First-principles data

Calculations on MnB4 (space group Immm) (+1.5% shear strain between [001] and [100]) with v2-sregTM yield a D(E) averaged from about 0.2 eV below to about 0.2 eV above E_F of 0.117 states/eV per atom, a spin polarisation near the Fermi level of -21.45 % and a maximum local spin moment of 0.620 μB.
With HSE06, we obtain for Ag₆CdIn (space group P4/mmm) a calculated band-gap energy of 0.00 eV.
With PET-OMat-S (machine-learned potential), we obtain for Mg2ScAg (space group I4/mmm) a bulk modulus K of 52 GPa.
With HSE06+D3, we obtain for AsNS₂F₆ (space group C2/m) (at 8 GPa) a cell volume per atom of 12.6 Å^3/atom.
With MACE-MPA-0 (machine-learned potential), we obtain for Ce₂CuRh₅B₂ (space group I4/mmm) a ΔH_f of -0.66 eV per atom.
Calculations on AlAsO₄ (aluminum orthoarsenate) (space group C222₁) (-3% biaxial strain in the (001) plane, other dimensions held) with BLYP yield a calculated band-gap energy of 4.39 eV.
With PET-OMAD-S (machine-learned potential), we obtain for Pb₄Ga₄GeS₁₂ (space group P-42₁c) (+2.4% biaxial strain in the (001) plane) a cell volume per atom of 23.7 Å^3/atom. Experimentally, unstrained Pb4Ga4GeS12 (P-421c) has a volume of 23.43 Å³/atom (293 K, diffraction).
Calculations on BNH₅Br (space group Cmc2₁) with LDA yield a calculated band-gap energy of 4.78 eV.
Calculations on SnO (space group Pmn21) (+5.4% shear strain between [001] and [010]) with r2SCAN+D3(BJ) yield an average nearest-neighbor distance of 2.121 Å, a distance from tin to the closest atom in its first coordination shell of 2.120 Å and a longest Sn–X distance (X = first-shell neighbor) of 2.136 Å.
Calculations on Pb2CdSnS4 (space group R-3m) with HSE06 yield a conduction-band effective mass of 0.19 m0.
With r²SCAN, we obtain for Rb₂TeSeS₄ (space group P1) (+2.4% uniaxial strain along [001], other dimensions held) (remark: doubtful) a direction-averaged hole mass m_h (harmonic mean) of 1.304 m0.
Calculations on MgCdSnPbS₄ (space group I-4) with PET-OMat-S (machine-learned potential) yield a cell volume per atom of 29.7 Å^3/atom.
Calculations on He (helium) (space group Fm-3m) with HSE06+D3 (remark: doubtful: two programs disagree under rVV10) yield a theoretical density of 0.519 g cm⁻³, an average nearest-neighbor distance of 2.626 Å, an a of 3.714 Å and an average He-site bond length (12 nearest neighbors) of 2.626 Å.
With AM05, we obtain for MgLa3Ru (space group Pm-3m) (+0.5% biaxial strain in the (001) plane) a cell volume per atom of 33.2 Å^3/atom.
Calculations on MgTa2Pt4Zn (space group R-3m) with optB88-vdW yield a D(E) averaged from about 0.2 eV below to about 0.2 eV above E_F of 0.661 states/eV per atom.
Calculations on C12H20CoN2O12 (space group C2/m) (at 1.5 GPa) with r2SCAN+rVV10 yield a magnetic moment of 0.06 μB per atom.
With HSE06, we obtain for Co₂Pd₂Ni₃ (space group Cm) (+1.5% shear strain between [010] and [100]) a magnetic moment of 1.04 μB per atom.
With r²SCAN, we obtain for Al₂Ti₂O₇ (space group C2/c) (at 6 GPa) a conduction-band effective mass of 2.33 m0.
Calculations on SrCuMnGe2 (space group I-4m2) (+3% uniaxial strain along [001]) with GGA-PBEsol yield an average strain perpendicular to the loading direction of -0.922 %.
With r²SCAN, we obtain for HfPd₄Ga₃ (space group R-3m) a calculated band-gap energy of 0.00 eV.
With SevenNet-l3i5 (machine-learned potential), we obtain for Sc2TeSe (space group P1) a ΔH_f of -1.35 eV per atom.
With GGA-PBEsol, we obtain for Co₃Al₂Se₆ (space group R3) (spins 120° order) a calculated band-gap energy of 0.00 eV.
Calculations on BaAuZn₂Ga (space group I4mm) with MACE-MPA-0 (machine-learned potential) yield a bulk modulus K of 45 GPa.
With SevenNet-0 (machine-learned potential), we obtain for Ti₃Ru₄Sb (space group R-3m) a lowest zone-center optical phonon frequency (negative if imaginary) of 81.55 cm-1.